Computed values

crystal	symmetry	case	experimental value	method	remark	result
Sn₃Si₇	R3m, no. 160	-	-	LDA	doubtful: it includes the strain energy of another functional's geometry	formation enthalpy 0.15 eV atom⁻¹
InGaAl2N4	I-4	+2.4% uniaxial strain along [100]	-	optB86b-vdW	-	volume 12.0 Å3/atom
sodium magnesium trifluoride	Cmcm, no. 63	started as Cmcm	NaMgF3 (Pnma): volume = 11.25 Å³/atom (250 K, diffraction)	r2SCAN+rVV10	-	volume 10.7 Å3/atom
GeTe	-	sheet	-	HSE06@PBE	-	computed bandgap energy 0.86 eV
ZrPtSi2	Pmn21	+1.5% biaxial strain in the (001) plane	-	PBEsol	-	computed bandgap energy 0.00 eV
W₇VN₈	P3m1, no. 156	+0.75% uniaxial strain along [0001]	-	PET-MAD-S 1.6 (machine-learned potential)	-	strain energy E_s 0.783 meV atom⁻¹; axial stress under uniaxial loading (tensile positive) 3.536 GPa
VTaLi₂O₆	R3, no. 146	on the lattice of Li2TaNbO6	-	PBE	-	⟨d_NN⟩ 1.863 angstrom; average distance from the V site to its 6 nearest neighbors 1.957 angstrom
Sc₃BAlN₅	Cm, no. 8	-	-	HSE03	-	computed bandgap energy 1.67 eV
bulk Janus 3R-MoSSe	-	+1% uniaxial strain along [11-20]	MoSSe (P3m1): band gap = 1.96 eV (film, 1 layer, 13 K, scanning tunnelling spectroscopy)	LDA	-	computed bandgap energy 0.60 eV
titanium(IV) oxide	P4₂/nmc, no. 137	-	TiO2 (TiO2(B)): band gap = 3.0 eV (n-type)	GW (G₀W₀@PBE)	-	computed bandgap energy 3.79 eV
FeAl	Pm-3m	+2% uniaxial strain along [001], other dimensions held	-	PBEsol	-	frequency of the lowest Γ-point optical mode (negative values denote imaginary frequencies) 346.7 cm^-1
Ta7Nb	Im-3m	-	-	PET-MAD-S 1.6 (machine-learned potential)	-	formation enthalpy 0.00 eV atom⁻¹